We ran B3LYP on beta-NbPt$_3$ and found that its lattice parameter a is 4.957 angstrom, its unit-cell edge length b is 5.633 angstrom, its lattice constant c is 9.466 angstrom and its interaxial angle β is 100.70 °. In the lab, it shows b = 5.537 Å (on the paper's own axes).
We ran LAK on hexagonal lanthanum bromide and found that its lattice parameter a is 8.130 angstrom and its lattice constant c is 4.582 angstrom. Experiment gives it a = 7.971, c = 4.522 Å.
When FeAl2O4 (Fd-3m) is calculated with LDA, the lattice parameter a is 8.044 angstrom. In the lab, it shows a = 8.15 Å (hercynite, spinel, 298 K, X-ray diffraction).
When Sr(NO3)2 (Pa-3) is calculated with PBE+D3, the lattice parameter a is 7.827 angstrom. In the lab, it shows a = 7.781 Å (diffraction).
When ruthenium dioxide (Pa-3, No. 205) is calculated with HSE06+D3, the lattice parameter a is 4.821 angstrom. Experiment gives it a = 4.859 Å (time-of-flight neutron powder diffraction).
We ran r2SCANh on cubic Laves phase TmPt$_2$ and found that its lattice parameter a is 7.564 angstrom. When TmPt2 (Fd-3m) is measured, a = 7.556 Å (MgCu2 type (C15)).
We ran vdW-DF2 on tetradymite-type Sb$_2$Te$_2$Se and found that its lattice parameter a is 4.414 angstrom and its lattice constant c is 32.070 angstrom. In the lab, Sb2Te2Se (R-3m) shows a = 4.188, c = 29.937 Å (302 K, diffraction).
We ran LDA on orthorhombic SrPbO3 (Pnma) and found that its lattice parameter a is 5.959 angstrom, its unit-cell edge length b is 8.240 angstrom and its lattice constant c is 5.791 angstrom. In the lab, it shows a = 5.952 Å (14 K, powder XRD, on the paper's own axes).
We ran PBE0 on dinickel phosphide (P-62m, No. 189) and found that its lattice parameter a is 5.807 angstrom and its lattice constant c is 3.299 angstrom. Measurements on it find a = 5.865 Å (Fe2P type, annealed at 850 C, XRD).
We ran r2SCANh on TiB (Pnma) and found that its lattice parameter a is 6.087 angstrom, its unit-cell edge length b is 3.039 angstrom and its lattice constant c is 4.549 angstrom. As measured, TiB (Pnma) has a = 6.12, b = 3.06, c = 4.56 Å (diffraction, on the paper's own axes).
When wurtzite cadmium sulfide (P6$_3$mc, No. 186) is calculated with LAK, the lattice parameter a is 4.224 angstrom and the lattice constant c is 6.859 angstrom. In the lab, it shows a = 4.136, c = 6.714 Å.
When Ga$_2$Sn$_2$S$_5$ (Pna2$_1$, No. 33) is calculated with vdW-DF-cx, the lattice parameter a is 12.302 angstrom, the unit-cell edge length b is 6.184 angstrom and the lattice constant c is 10.845 angstrom. Experimentally, it has a = 12.41, b = 6.22, c = 10.88 Å (diffraction, on the paper's own axes).